monoclinic Rb2PbGe2Se4 (C2/m) by HSE06 hybrid DFT -> computed band gap Eg 1.2 eV
(100) tetragonal Ba2YO3F surface (P4/nmm), d_slab = 10.8 Å by DFT (PBEsol) -> valence band maximum below the vacuum level 3.5 eV
(11-20) rhombohedral YGaSe2 surface (R-3m), d_slab = 6.0 Å by BEEF-vdW (remark: doubtful: it includes the strain energy of another functional's geometry) -> surface formation energy 0.7 J m⁻²
AuGaTe2 (P1), Bi substituting for Te (site 1 of 4), 1 in 12 by rVV10 -> substitution energy 0.4 eV
Au2HgSiSTeSe2 (Cm) by r2SCAN meta-GGA (remark: doubtful: it relaxed to a cell whose proportions differ from the given one's by over 8%) -> E_form -0.2 eV atom⁻¹
(100) monoclinic InGa5N6 surface (C2), d_slab = 9.7 Å by r2SCAN meta-GGA -> computed Eg^dir 1.607 eV
monoclinic In4TeS3 (Pm), point defect Ge_In (site 3 of 4), 6.25% Ge doping by DFT (PBEsol) (remark: doubtful: it relaxed to a cell whose proportions differ from the given one's by over 8%) -> total spin magnetic moment of the cell 0.440 μ_B, maximum local spin moment 0.060 μ_B
Cs2HfBrCl4I (I4mm) by PET-OMat-S+D3(BJ) (machine-learned potential) -> average volume per atom 35 Å3/atom
Sr2TiRuO6 (Fm-3m), neutral Ti-on-Sr antisite, 40-atom cell, from the pure elements by DFT-LDA (remark: doubtful: it includes the strain energy of another functional's geometry) -> defect formation enthalpy ΔHf 1.8 eV
Ti2FeCoSb2 (I-42d), neutral Fe-on-Co antisite, 24-atom cell by rev-vdW-DF2 -> DOS within ~0.4 eV of EF 0.961 states/eV per atom, near-EF spin polarization -38.22 %, total spin magnetic moment of the cell 4.696 μ_B, maximum local spin moment 1.119 μ_B
Sc5Ru4Au (P4/mmm) by PET-MAD-S 1.6 (machine-learned potential) -> C44 43.53 GPa, Poisson's ratio (Hill) 0.298, polycrystalline P-wave velocity 4.967 km/s, vt (polycrystal) 2.664 km/s, Debye temperature (elastic) 345.3 K
delafossite CuGaO2 (R-3m), Sb substituting for Ga, 14.3% Sb by HSE06 hybrid DFT -> computed largest gap near EF 2.424 eV, computed energy gap between occupied and unoccupied states 2.424 eV; vs lab value: undoped CuGaO2 (R-3m): band gap = 2.55 eV (powder, optical absorption)